Eu2BiSb2 in Immm was studied in GGA-PBEsol, where its magnetization M equals 2.72 Bohr magnetons per atom.
URuGa in P-62m was studied in r²SCAN, where its magnetization M equals 0.65 Bohr magnetons per atom.
VO2 in C2/m was studied in r²SCAN, where its magnetization M equals 0.33 Bohr magnetons per atom.
Within GGA-PBEsol, Ru3Ga in Fm-3m is found to have a magnetization M of 0.32 Bohr magnetons per atom.
TlCdCrI6 in P312 was studied in sX-LDA, where its magnetization M equals 0.33 Bohr magnetons per atom.
Ce2AsCl2I in P4mm (+3% uniaxial strain along [001], other dimensions held) was studied in LAK, where its magnetization M equals 0.33 Bohr magnetons per atom.
Within r2SCAN+rVV10, CrSBr in Pmmn (on the lattice of CrSCl) is found to have a magnetization M of 1.00 Bohr magnetons per atom. Experimentally, unstrained CrSBr (orthorhombic layered van der Waals, Pmmn) has a saturation moment per atom of 0.9167 μB (single crystal, in a saturating field, magnetization).
CrPt4PdP in P4/mmm was studied in GGA-PBEsol, where its magnetization M equals 0.46 Bohr magnetons per atom.
Within HSE, RuNi5 in Amm2 is found to have a magnetization M of 1.02 Bohr magnetons per atom.
Within MS1, B2 NpSe is found to have a magnetization M of 2.47 Bohr magnetons per atom.
Within GGA-PBEsol, Au5Co in Cmmm (spins alternating (110) planes) is found to have a magnetization M of 0.00 Bohr magnetons per atom.
Mn2Pt5Co in P3m1 was studied in GGA-PBEsol, where its magnetization M equals 1.20 Bohr magnetons per atom.
MnAu2Sn in Fm-3m was studied in AM05, where its magnetization M equals 1.05 Bohr magnetons per atom.
Within r²SCAN, TiCr2AlC2 in P63/mmc (at 5 GPa) is found to have a magnetization M of 0.58 Bohr magnetons per atom.
Within rVV10, NpNi2 in Fd-3m is found to have a magnetization M of 1.30 Bohr magnetons per atom. Experiment gives it a saturation moment per atom of 0.367 μB (Laves phase, polycrystal, 5 K, extrapolated to saturation).
USbS in P4/nmm was studied in LDA (VWN), where its magnetization M equals 0.82 Bohr magnetons per atom.
ErZrCo2 in Fm-3m was studied in DFT-LDA, where its magnetization M equals 0.00 Bohr magnetons per atom.
MgV2O5 in Cmcm (+3.38% shear strain between [001] and [100]) was studied in HSE, where its magnetization M equals 0.25 Bohr magnetons per atom.
Within DFT-LDA, GdHgAsO in P4/nmm is found to have a magnetization M of 1.75 Bohr magnetons per atom.
MnFePtNi in P4mm (at 12 GPa) was studied in rSCAN (remark: not the ground state; doubtful: the cell's symmetry or starting geometry may have kept it from a lower structure), where its magnetization M equals 1.89 Bohr magnetons per atom.
Within r²SCAN, Cr3Au5 in Cmmm (-1.5% biaxial strain in the (001) plane) (remark: not the ground state) is found to have a magnetization M of 1.59 Bohr magnetons per atom.
Within PBEsol+SOC, IrCo5 in P-62m is found to have a magnetization M of 1.37 Bohr magnetons per atom.
Within r2SCAN+rVV10, Ag4Fe2Sn2Se7S in Pm (at 2 GPa) is found to have a magnetization M of 0.00 Bohr magnetons per atom.
Within WC+SOC, YbMnIn5 in P4/mmm is found to have a magnetization M of 0.43 Bohr magnetons per atom.